DFT results

| crystal | space group | system | theory | cell volume per atom [Å³/atom] | measured |
|---|---|---|---|---|---|
| Y3Re | Pnma | - | r²SCAN | 27.1 | - |
| layered lithium cobalt oxide | #166 | - | r2SCAN+rVV10 | 7.9 | volume = 8.06 Å³/atom (diffraction) |
| Li-Ca-Ce-Ir compound LiCaCeIr<sub>3</sub> | #160 | - | r²SCAN | 17.5 | - |
| potassium bismuth oxide KBiO<sub>2</sub> | #8 | - | r²SCAN | 17.9 | KBiO2 (C2/c): volume = 18.92 Å³/atom (diffraction) |
| BaAu2As4 | I4/mmm | no spin | r²SCAN | 25.9 | - |
| KP2N3F2 | Pnc2 | - | r²SCAN | 13.2 | - |
| BiB3S6 | Cc | - | r2SCAN+rVV10 | 27.6 | - |
| Sn<sub>2</sub>KSbTe<sub>4</sub> | #10 | nonmagnetic calculation | r2SCAN+rVV10 | 32.6 | - |
| lutetium bismuth telluride LuBiTe | #129 | - | rev-vdW-DF2 | 28.6 | - |
| Mg<sub>3</sub>NF<sub>3</sub> | #221 | - | r2SCAN+rVV10 | 10.5 | volume = 10.71 Å³/atom (diffraction) |
| Sr2HfTiN4 | P4mm | - | r²SCAN | 15.6 | - |
| lead molybdate | #141 | - | r2SCAN+rVV10 | 16.9 | PbMoO4 (I41/a): volume = 14.90 Å³/atom (diffraction) |
| barium thiocyanate | #115 | - | r²SCAN | 23.3 | Ba(SCN)2 (C2/c): volume = 21.29 Å³/atom (diffraction) |
| Sc2PCl2 | P-3m1 | - | rev-vdW-DF2 | 21.1 | - |
| sodium aluminate | #129 | - | r²SCAN | 12.0 | - |
| calcium yttrium silver sulfide CaYAgS<sub>3</sub> | #164 | - | r²SCAN | 23.6 | - |